First-principles data

CdS in P63/mmc | DFT (PBEsol) | volume 20.1 Å³/atom; vs measured: CdS (F-43m): volume 24.81 Å³/atom (diffraction)
rhombohedral InBBi2 in R3m, No. 160 | r2SCAN meta-GGA | density 8.243 g/cm³ | mean distance to the nearest neighbour 2.551 Å | lattice constant a 3.647 Å | lattice constant c 28.51 Å | mean distance from the Bi site to its first shell of neighbours 2.330 Å
germanium phosphide, free-standing 2D crystal, +1.5% equibiaxial in-plane strain | DFT-LDA | ionization energy 5.84 eV
rhombohedral TaVC2 in R-3m, No. 166 | DFT-LDA | density of states within about 0.2 eV of the Fermi level 0.392 states/eV per atom | mean Fermi velocity 5.079 10⁵ m/s
Na3InF6 in P21/c | HSE06 hybrid DFT | calculated smallest direct gap 7.546 eV
Pd2SeTe in P-6m2, +1% biaxial strain in the (0001) plane | DFT (PBE) | density of states within about 0.2 eV of the Fermi level 0.564 states/eV per atom | energy relative to the unstrained cell 1.946 meV/atom | mean in-plane stress, positive in tension 1.493 GPa
CuAu-ordered Ga0.5Al0.5As in P-4m2, No. 115, ε_biax = -1% in the (001) plane | DFT (PBE) | calculated smallest direct gap 0.900 eV
tetragonal K2CaNI in P4/mmm, No. 123 | DFT (PBE) | volume 31.5 Å³/atom
In3Ga3Al2N8 in Cm, +1.5% biaxial strain in the (100) plane | DFT (PBE) | mean electron effective mass 0.11 m_e
Ba2BiNbO6 in Pmm2 | DFT (PBE) (remark: doubtful: it includes the strain energy of another functional's geometry) | formation energy -2.34 eV/atom
ZrNbN2 in P-3m1 | PET-OMat-S (machine-learned potential) | shear modulus (Hill average) 123.0 GPa | Young's modulus (Hill average) 316.5 GPa | elastic constant C11 383.3 GPa | elastic constant C12 129.9 GPa | elastic constant C13 185.2 GPa | elastic constant C33 495.7 GPa
monoclinic TiVMoSi6 in P2, No. 3 | DFT (PBE) | density of states within about 0.2 eV of the Fermi level 0.403 states/eV per atom
orthorhombic Cs4InVP4 in I222, No. 23, [010]–[100] shear strain: +4.5% | MACE-MPA-0 (machine-learned potential) | energy relative to the unstrained cell 3.089 meV/atom | shear stress 0.622 GPa
rhombohedral antimony(III) selenide | PBE+D3(BJ) | bulk modulus 41 GPa; vs measured: Sb2Se3 (Pnma): bulk modulus 30 GPa (powder, pressure-volume equation of state)
diamond-cubic germanium in Fd-3m, No. 227 | GFN1-xTB (tight binding) | volume 24.4 Å³/atom; vs measured: volume 22.64 Å³/atom (298 K, diffraction)
TiWO5 in Pmc21 | DFT-LDA (remark: doubtful: it includes the strain energy of another functional's geometry) | formation energy -2.63 eV/atom
rhombohedral GaFeO3 in R-3, No. 148 | revTPSS | net magnetic moment 0.00 μB/atom; vs measured: GaFeO3 (orthorhombic Pc2_1n, Pna21): saturation moment per atom 0.09 μB (ceramic, 5 K, vibrating sample magnetometry)
ellisite (Tl3AsS3) | r2SCAN meta-GGA | formation energy -0.40 eV/atom
orthorhombic VCr2O6 in Cmmm, No. 65 | r2SCAN meta-GGA | net magnetic moment 0.56 μB/atom
trigonal ordered ZnS0.75Se0.25 in P3m1, No. 156, ε_biax = +0.5% in the (11-20) plane | CHGNet 0.3.0 (machine-learned potential) | energy relative to the unstrained cell 0.269 meV/atom | mean in-plane stress, positive in tension 0.382 GPa
tetragonal Ti2AgCu in P4mm, No. 99, ε_biax = -0.75% in the (001) plane | DFT (PBEsol) | calculated band gap 0.00 eV
tetragonal Rb2InAlSe4 in I-42m, No. 121 | PET-OMat-S (machine-learned potential) | elastic constant C44 6.52 GPa
rhombohedral CSi3 in R3m, No. 160 | r2SCAN meta-GGA | density of states within about 0.2 eV of the Fermi level 0.169 states/eV per atom | mean Fermi velocity 6.596 10⁵ m/s
fluorite-type platinum dialuminide | MACE-MPA-0 (machine-learned potential) | volume 17.4 Å³/atom; vs measured: volume 17.20 Å³/atom (diffraction)